Hf<sub>3</sub>SnO<sub>8</sub> (Cmmm) by SCAN -> calculated band gap 2.61 eV
Ni<sub>3</sub>GeSi<sub>2</sub> (Pm), -2% uniaxial strain along [001] by r2SCAN meta-GGA -> calculated band gap 0.00 eV
wurtzite InN (P6<sub>3</sub>mc) by HSE06 hybrid DFT -> calculated band gap 0.56 eV [experiment: band gap = 0.7 eV (approximate)]
Ru<sub>2</sub>GeSi (P2<sub>1</sub>) by GW (G0W0@PBEsol) (remark: doubtful: the step to a band edge, which was taken from another method's bands, may not hold here) -> calculated band gap 0.32 eV [experiment: RuSi0.5Ge0.5 (alloy, P213): band gap = 0.2 eV (electrical transport)]
fluorite MgF<sub>2</sub> (Fm-3m) by PBE0 -> calculated band gap 9.12 eV [experiment: MgF2 (P42/mnm): band gap = 12.0 eV]
wurtzite GaN (P63mc), +1% biaxial strain in the (0001) plane by GW (G0W0@PBEsol) -> calculated band gap 3.00 eV [experiment: unstrained GaN (P63mc): band gap = 3.42 eV (direct)]
Mo<sub>2</sub>Ga<sub>5</sub> (P4/mbm), +1.8% shear strain between [100] and [001] by optB88-vdW -> calculated band gap 0.00 eV
Ag<sub>2</sub>Se (Fm-3m), -1.2% biaxial strain in the (001) plane by PBE+D3(BJ) -> calculated band gap 0.00 eV [experiment: unstrained Ag2Se (P212121): band gap = 0.07 eV (approximate)]
Hf<sub>2</sub>GeSiO<sub>8</sub> (Pm) by DFT (PBE) -> calculated band gap 2.48 eV
Ca2HfPbO6 (P4/mmm) by PW91 -> calculated band gap 0.89 eV
In<sub>3</sub>Ga<sub>4</sub>As<sub>3</sub>Sb<sub>4</sub> (R3m), +1.5% uniaxial strain along [0001] by DFT-LDA -> calculated band gap 0.00 eV
PtNi<sub>6</sub> (C2/m), spins ferromagnetic by WC -> calculated band gap 0.00 eV
Ga<sub>2</sub>GeSiO<sub>7</sub> (Cm) by DFT (PBEsol) -> calculated band gap 2.80 eV
CdHgZn2S4 (P1), Cm order with 46% unlike pairs by HSE06@PBE -> calculated band gap 1.89 eV
Sr<sub>2</sub>FeVO<sub>6</sub> (P4/mmm) by DFT (PBEsol) -> calculated band gap 0.00 eV
Li2TaNbS6 (P4/m), at 6 GPa by r2SCAN meta-GGA -> calculated band gap 0.00 eV